First-principles data

crystal & space group & case & theory & remark & result & observed \\
\hline
SrCuMnGe2 & C2 & - & PET-OMat-S (machine-learned potential) & not the ground state & arithmetic mean of the Voigt and Reuss shear moduli 37.33 GPa; VRH Young's modulus 91.85 GPa; highest zone-center phonon frequency of the computed cell 232.0 cm⁻¹; ΔE vs. I$\bar{4}$m2 order 21.18 meV/atom; Poisson's ratio (Hill) 0.230; v$_{L}$ (polycrystal) 4.206 km/s & - \\
CaMgAg4Si2S8 & Amm2 & - & PBEsol & - & enthalpy of formation -0.7 eV atom⁻¹ & - \\
Al$_{2}$NbPtTa$_{4}$ & Pm, no. 6 & on the lattice of NbMo4PtAl2 & mBEEF & - & computed band gap 0.0 eV & - \\
GeLiP & R3m, no. 160 & - & r2SCAN & - & calculated density 3.237 g/cm³; mean nearest-neighbour (NN) spacing 2.501 Å; unit cell dimension a 3.579 Å; c-axis length 15.33 Å; average distance from the Li site to its 14 nearest neighbors 3.205 Å & - \\
CrSb$_{2}$Ti$_{6}$ & Amm2, no. 38 & -1% uniaxial strain along [001] & PBEsol & - & unit cell dimension a 3.385 Å; cell length b 12.68 Å; c-axis length 7.184 Å; calculated density 6.275 g/cm³; mean nearest-neighbour (NN) spacing 2.625 Å; distance from antimony to the closest atom in its first coordination shell 2.811 Å & - \\
LaNi$_{2}$S$_{4}$ & I4$_{1}$/a, no. 88 & spins alternating (110) planes & PBEsol & - & density of electronic states g(E) within roughly 0.4 eV on either side of the Fermi level 0.695 states/eV per atom; spin polarization around the Fermi energy -12.60 % & - \\
double perovskite Ba$_{2}$CuO$_{6}$Os & - & -3% biaxial strain in the (001) plane & PBEsol & - & lattice strain Δd/d$_{0}$ of the (001) planes 5.785 % & - \\
β-magnesium molybdate & C2/m, no. 12 & -0.75% biaxial strain in the (001) plane & PET-OMAD-S (machine-learned potential) & - & ΔE vs. the undeformed cell 0.800 meV/atom; average in-plane stress (tensile positive) -1.280 GPa & - \\
NpRh2Ge2 & I4/mmm & - & r2SCAN-L & - & net magnetization 0.8 μB/atom & - \\
HfO$_{4}$Pt & Cmmm, no. 65 & started as P2/m & HSE06+D3 & - & computed band gap 2.2 eV & - \\
CoHf$_{2}$Ir$_{2}$MoSi$_{3}$ & Amm2, no. 38 & - & MACE-MPA-0 (machine-learned potential) & - & arithmetic mean of the Voigt and Reuss shear moduli 96.33 GPa; VRH Young's modulus 252.1 GPa; Poisson's ratio (Hill) 0.309; v$_{L}$ (polycrystal) 5.328 km/s; shear sound speed (polycrystalline) 2.803 km/s; Debye characteristic temperature from elastic data 380.5 K & - \\
Sr3Al2Sn4 & C2/m & - & PET-OMat-S (machine-learned potential) & - & bulk modulus B$_{0}$ 34 GPa & - \\
Br$_{5}$Cs$_{2}$Li$_{2}$Na & P1, no. 1 & +3% uniaxial strain along [100] & HSE12 & - & computed smallest valence-to-conduction band gap at the same k-point 5.758 eV & - \\
CrIr7 & Fm-3m & -1.5% biaxial strain in the (111) plane & PBEsol & - & net magnetization 0.1 μB/atom & - \\
AsB$_{2}$Sb & R3m, no. 160 & - & PET-MAD-S 1.6 (machine-learned potential) & - & volume 16 Å³/atom & - \\
yttrium oxytelluride & I4/mmm, no. 139 & +2% biaxial strain in the (110) plane, other dimensions held & EV93 & - & mean electronic dielectric constant ε$_{∞}$ 6.926; long-wavelength refractive index n$_{∞}$ averaged over polarisation directions 2.632 & - \\
Sn2SiGe2 & Cm & - & mBEEF & doubtful: it includes the strain energy of another functional's geometry & enthalpy of formation 0.1 eV atom⁻¹ & - \\
CdFeMn & Pnma, no. 62 & - & r2SCAN & without LO-TO splitting & highest-frequency Γ mode without LO–TO splitting 230 cm⁻¹ & - \\
Ba3O & Cmme & - & SCAN+rVV10 & - & density of electronic states g(E) within roughly 0.2 eV on either side of the Fermi level 1.076 states/eV per atom & - \\
tungsten mononitride & Pnma, no. 62 & - & r2SCAN & - & calculated density 16.06 g/cm³; mean nearest-neighbour (NN) spacing 2.176 Å; unit cell dimension a 5.732 Å; cell length b 2.853 Å; c-axis length 5.003 Å; average distance from the W site to its 6 nearest neighbors 2.197 Å & WN (phase not stated): density = 15940 kg/m³ \\
FeRhO4 & I41md & - & PBEsol & - & volume 9 Å³/atom & - \\
GeO$_{8}$SiTi$_{2}$ & I$\bar{4}$m2, no. 119 & - & PBEsol & - & enthalpy of formation -2.6 eV atom⁻¹ & - \\
B$_{2}$MoO$_{6}$Sn & R$\bar{3}$, no. 148 & - & MACE-MPA-0 (machine-learned potential) & - & volume 12 Å³/atom & - \\
ScGa3Al3N7 & Cm & - & MACE-MPA-0 (machine-learned potential) & without LO-TO splitting & highest-frequency Γ mode without LO–TO splitting 761 cm⁻¹ & - \\
Pb$_{4}$Se$_{5}$Sn & R$\bar{3}$m, no. 166 & +2.4% uniaxial strain along [1-100], other dimensions held & PET-MAD-S 1.6 (machine-learned potential) & - & ΔE vs. the undeformed cell 3.714 meV/atom; uniaxial stress (tension positive) 1.685 GPa & - \\
Cu$_{3}$K$_{2}$P$_{2}$Rb & R$\bar{3}$m, no. 166 & - & HSE06 & - & volume 24 Å³/atom & - \\
lead selenide & Cmcm, no. 63 & - & rev-vdW-DF2 & - & computed band gap 0.7 eV & PbSe (cubic, Fm-3m): band gap = 0.27 eV (300 K) \\
NSiY$_{3}$ & Pm$\bar{3}$m, no. 221 & - & PBEsol & - & arithmetic mean of the Voigt and Reuss shear moduli 68.62 GPa; VRH Young's modulus 168.4 GPa; elastic tensor component C$_{11}$ 221.0 GPa; elastic tensor component C$_{12}$ 43.80 GPa; elastic tensor component C$_{44}$ 57.79 GPa; Poisson's ratio (Hill) 0.227 & - \\
Co$_{3}$Ni & P6$_{3}$/mmc, no. 194 & -1.6% uniaxial strain along [1-100] & MACE-MPA-0 (machine-learned potential) & - & ΔE vs. the undeformed cell 2.596 meV/atom; uniaxial stress (tension positive) -4.806 GPa & - \\
tungsten disulfide & Pa$\bar{3}$, no. 205 & - & rev-vdW-DF2 & - & volume 17 Å³/atom & WS2 (R3m): volume = 17.74 Å³/atom (diffraction) \\
rubidium lead trichloride & R$\bar{3}$c, no. 167 & - & r2SCAN+SOC & - & volume 34 Å³/atom & - \\
Cr$_{2}$FeO$_{8}$Sr & P$\bar{3}$m1, no. 164 & +2% uniaxial strain along [11-20] & PET-OMat-S (machine-learned potential) & - & ΔE vs. the undeformed cell 1.140 meV/atom; uniaxial stress (tension positive) 1.166 GPa & - \\